Calculated properties

Crystal	Space group	System	Method	Remark	Result	measured
GaB2N3	Cmcm	-	PET-MAD-S 1.6 (machine-learned potential)	doubtful: it includes the strain energy of another functional's geometry	ΔHf -0.80 eV per atom	-
orthorhombic Mn2Au	No. 63	-	r²SCAN	-	DOS within ~0.4 eV of EF 0.613 states/eV per atom; largest single-site spin moment (m_max) 3.700 Bohr magnetons	Mn2Au (tetragonal I4/mmm): ordered moment = 4 μB (for Mn, neutron powder diffraction)
trigonal titania (TiO2)	No. 152	-	PBEsol	-	calculated band gap 3.43 eV	TiO2 (anatase, I41/amd): band gap = 3.2 eV (bulk)
tetragonal Ru2IrNi2Al5	No. 99	+1.5% equibiaxial strain in (001)	MACE-MPA-0 (machine-learned potential)	-	average volume per atom 13.3 Å³ per atom	-
trigonal GeSSe	No. 156	-	LDA	-	shear modulus (VRH average) 13.85 GPa; Hill-averaged Young's modulus 37.30 GPa; elastic stiffness c11 91.45 GPa; elastic stiffness c12 61.62 GPa; elastic stiffness c13 25.24 GPa; elastic stiffness c33 33.02 GPa	-
orthorhombic zirconium monosilicide (ZrSi)	No. 65	Cmmm starting structure	PBEsol	-	average volume per atom 17.5 Å³ per atom	ZrSi (Cmcm): volume = 17.49 Å³/atom (diffraction)
LuRh3C	Pm-3m	-	PBEsol	-	average volume per atom 13.7 Å³ per atom	-
orthorhombic TiVGe2	No. 25	-	r²SCAN	-	calculated band gap 0.00 eV	-
tetragonal CuBiOTe	No. 129	-1% equibiaxial strain in (100)	r²SCAN	-	unit-cell parameter c 9.544 Å; crystal density 8.936 g/cm³; average nearest-neighbor distance 2.488 Å; smallest first-neighbour distance of tellurium 2.636 Å; first-shell Te bond distance (max.) 2.642 Å; strain component in the direction normal to (100) 0.783 %	unstrained CuBiOTe (P4/nmm): a = 4.041, c = 9.524 Å
orthorhombic Sr2CaPb3O9	No. 65	-	SevenNet-0 (machine-learned potential)	-	average volume per atom 15.7 Å³ per atom	-
LiNbO3	Pm-3m	-	MACE-MPA-0 (machine-learned potential)	-	average volume per atom 12.7 Å³ per atom	LiNbO3 (R3c): volume = 10.61 Å³/atom (293 K, diffraction)
rhombohedral NbSi6C7	No. 160	-	SevenNet-0 (machine-learned potential)	-	shear modulus (VRH average) 102.8 GPa; Hill-averaged Young's modulus 264.1 GPa; elastic stiffness c11 354.6 GPa; elastic stiffness c12 137.2 GPa; elastic stiffness c13 112.5 GPa; elastic stiffness c33 409.4 GPa	-
WReO6	-	sheet	LDA	-	calculated band gap 0.00 eV	-
VSe2	P-3m1	+2.25% biaxial strain in the (0001) plane	r2SCAN+rVV10	-	net magnetic moment μ 0.00 Bohr magnetons per atom	-
tetragonal LuIn2Al	No. 123	-	PBEsol	-	calculated band gap 0.00 eV	-
monoclinic YSc6InN8	No. 12	+3% equibiaxial strain in (001)	PET-OMAD-S (machine-learned potential)	-	strain energy 25.00 meV/atom; mean in-plane stress σ∥ (positive = tensile) 10.69 GPa	-
WMoSe3Te	P3m1	-	LDA	without LO-TO splitting	maximum zone-center phonon frequency (no LO-TO splitting) 344 cm^-1	-
LiBS2	R3m	at 2 GPa	mBJ	-	hole eff. mass (directional harmonic avg.) 0.939 m₀	-
trigonal Al3NPAs	No. 156	-	PBEsol	doubtful: the k-mesh, or the interpolation on it, may be too coarse	average nearest-neighbor distance 2.148 Å; smallest first-neighbour distance of phosphorus 2.294 Å; first-shell P bond distance (max.) 2.350 Å	-
α-tin	-	+1% equibiaxial strain in (001)	LAK	-	DOS within ~0.2 eV of EF 0.040 states/eV per atom; strain energy 1.477 meV/atom; mean in-plane stress σ∥ (positive = tensile) 0.594 GPa	-
ZrTiN2	R-3m	at 5 GPa	PBE	-	DOS within ~0.2 eV of EF 0.399 states/eV per atom	-
orthorhombic Al4HfTiO10	No. 38	-	MACE-MPA-0+D3(BJ) (machine-learned potential)	-	bulk modulus B 181 GPa	-
Ca2N	R-3m	-	LAK	-	average volume per atom 24.3 Å³ per atom	volume = 24.02 Å³/atom (298 K, diffraction)
orthorhombic RuCoPtSi6	No. 44	-	PET-OMat-S (machine-learned potential)	-	bulk modulus B 149 GPa	-